Simulation summary

| Formula | Space group | Case | lab value | Functional | Remark | Result |
|---|---|---|---|---|---|---|
| RuAl2Co | Fm-3m | at 5 GPa | - | r2SCAN | - | density of states within about 0.2 eV of the Fermi energy 0.357 states/eV per atom; mean Fermi speed 6.358 10⁵ m/s |
| Nb3ReS4Se4 | P3m1 | under biaxial strain of +2% in the (0001) plane, other dimensions fixed | - | r2SCAN+D3(BJ) | - | computed electronic band gap 0.00 eV |
| rock salt silver(I) chloride | Fm-3m | - | a = 5.54 Å, density 5.56 g/cm³ (single crystal, 293 K) | PBEsol | - | lattice constant a 5.445 Å; theoretical density 5.898 g/cm3; nearest-neighbor distance averaged over all atoms 2.722 Å; d_min(Ag–any atom) 2.722 Å |
| B6Sb | R-3m | - | - | GLLB-SC | - | effective mass of electrons 0.22 m_e |
| zinc(II) oxide (ZnO) | - | two-dimensional (2D) nanosheet | - | PBE | - | highest Gamma-point phonon wavenumber of the calculated cell 543.3 cm-1 |
| CrFeO3 | R32 | biaxial ε_∥ = +1.5%, (11-20) plane | - | PBE | - | magnetic moment per atom 0.00 μB per atom |
| Co2Cu | P-3m1 | - | - | EAM (force field) | - | bulk modulus 151 GPa |
| Pb2HfTiO6 | Pmm2 | - | - | LAK | doubtful: it includes the strain energy of another functional's geometry | heat of formation -2.81 eV per atom |
| Ga4As3Bi | Pmm2 | at 4 GPa | - | PW91 | - | density of states within about 0.2 eV of the Fermi energy 0.008 states/eV per atom |
| scandium orthotantalate (ScTaO4) | P21 | under biaxial strain of +4.5% in the (100) plane, other dimensions fixed | - | SevenNet-0 (machine-learned potential) | - | energy relative to the unstrained structure 52.93 meV atom⁻¹; average in-plane normal stress (+ tensile, − compressive) 13.52 GPa |
| lithium metatantalate (LiTaO3) | P4/mbm | - | LiTaO3 (R3c): smallest direct gap 4.9 eV (298 K) | HSE06@PBE | - | computed lowest direct band-gap energy E_dir 4.531 eV |
| CaF2-type cobalt disilicide | - | at 3 GPa | - | SCAN | - | lowest zone-centre optic mode frequency (negative when imaginary) 336.3 cm-1 |
| quartz-type boron orthophosphate | - | - | volume 9.48 Å³/atom (diffraction) | MACE-MPA-0 (machine-learned potential) | - | volume per atom 10.0 Å3/atom |
| InGaAsP | Cm | biaxial ε_∥ = -3%, (010) plane | - | PBEsol | - | lattice constant a 13.15 Å; lattice parameter b 4.168 Å; lattice parameter c 6.848 Å; theoretical density 5.217 g/cm3; nearest-neighbor distance averaged over all atoms 2.400 Å; shortest Ga nearest-neighbour distance 2.316 Å |
| HfSnS4 | Cmmm | -1.5% biaxial strain in the (001) plane | - | PBEsol | - | computed electronic band gap 0.00 eV |
| InGa3Se4 | P3m1 | [11-20] axis strained uniaxially by +2.4% | - | r2SCAN+rVV10 | - | computed lowest direct band-gap energy E_dir 0.916 eV |
| InAlNSb | P3m1 | - | - | r2SCAN+SOC | - | volume per atom 21.6 Å3/atom |
| NiO | Fm-3m | -1% biaxial strain in the (001) plane | unstrained NiO (Fm-3m): ordered moment 1.81 μB (single crystal, for Ni, spin moment gS, neutron diffraction) | PBEsol | not the ground state | density of states within about 0.2 eV of the Fermi energy 0.888 states/eV per atom; mean Fermi speed 3.697 10⁵ m/s; spin polarization ratio near the Fermi energy -20.84 %; largest atomic spin magnetic moment 0.874 Bohr magnetons; energy relative to the unstrained structure 1.575 meV atom⁻¹; average in-plane normal stress (+ tensile, − compressive) -2.745 GPa |
| elpasolite cesium lithium yttrium chloride | Fm-3m | biaxial ε_∥ = +1%, (110) plane | unstrained Cs2LiYCl6 (Fm-3m): band gap 7.5 eV (estimate from optical spectroscopy) | HSE06@PBE | - | computed lowest direct band-gap energy E_dir 6.537 eV |
| Al4PSb3 | Amm2 | - | - | PET-OMat-S (machine-learned potential) | - | heat of formation -0.21 eV per atom |
| ZrSiC2 | P-4m2 | - | - | SevenNet-0 (machine-learned potential) | doubtful: it relaxed to a cell whose proportions differ from the given one's by over 8% | Voigt–Reuss–Hill shear modulus 46.29 GPa; isotropic Young's modulus in the Voigt–Reuss–Hill (VRH) scheme 124.0 GPa; elastic stiffness c11 300.9 GPa; elastic stiffness c12 112.4 GPa; elastic stiffness c13 122.3 GPa; elastic stiffness c33 104.3 GPa |
| CsLiO | Cmcm | - | - | PBEsol | - | harmonic mean of the directional hole effective masses 3.129 m_e; Voigt–Reuss–Hill shear modulus 4.68 GPa; isotropic Young's modulus in the Voigt–Reuss–Hill (VRH) scheme 13.10 GPa; ν_H 0.400; polycrystalline longitudinal sound velocity 2.870 km s⁻¹ |
| Ba2ZrTiO6 | Pmm2 | under uniaxial strain of +1.5% in the [001] direction, other dimensions fixed | - | rigid-ion Morse (force field) | doubtful | energy relative to the unstrained structure 2.824 meV atom⁻¹; σ_uniaxial (tensile > 0) 4.231 GPa |
| NaSr2SiI | P4mm | [001] axis strained uniaxially by +1% | - | r2SCAN | - | energy relative to the unstrained structure 0.165 meV atom⁻¹; σ_uniaxial (tensile > 0) 0.243 GPa |
| BaCoSnSe4 | I-4 | - | - | SevenNet-0 (machine-learned potential) | - | volume per atom 28.4 Å3/atom |
| GaAl2F9 | P4/mmm | [110] axis strained uniaxially by -1% | - | PBEsol | - | computed lowest direct band-gap energy E_dir 5.685 eV |
| VW2CN2 | P3m1 | - | - | PBEsol | - | ρ_0 × λ (∥ c) 12.71 10⁻¹⁶ Ω m² |
| t-zirconium oxide | - | under uniaxial strain of +1.5% in the [110] direction, other dimensions fixed | unstrained ZrO2 (tetragonal, P42/nmc): band gap 5.8 eV | LDA | - | computed electronic band gap 3.75 eV |
| Sr2HfMnO6 | P4/mmm | started as Pmmm | - | PBEsol | - | heat of formation -2.80 eV per atom |
| IrAsI | - | sheet, +1.5% biaxial strain in its plane | - | LDA | - | nearest-neighbor distance averaged over all atoms 2.539 Å; out-of-plane distance between the outermost atoms 2.721 Å; shortest As nearest-neighbour distance 2.417 Å; d_max from As to its first coordination shell 2.417 Å |
| PbSnI6 | - | two-dimensional (2D) nanosheet, biaxially strained in plane by +4.8% | - | GLLB-SC | doubtful | effective mass of electrons 3.25 m_e |
| cubic perovskite lead metastannate | - | - | PbSnO3 (Fd-3m): volume 15.39 Å³/atom (diffraction) | revPBE | - | volume per atom 14.7 Å3/atom |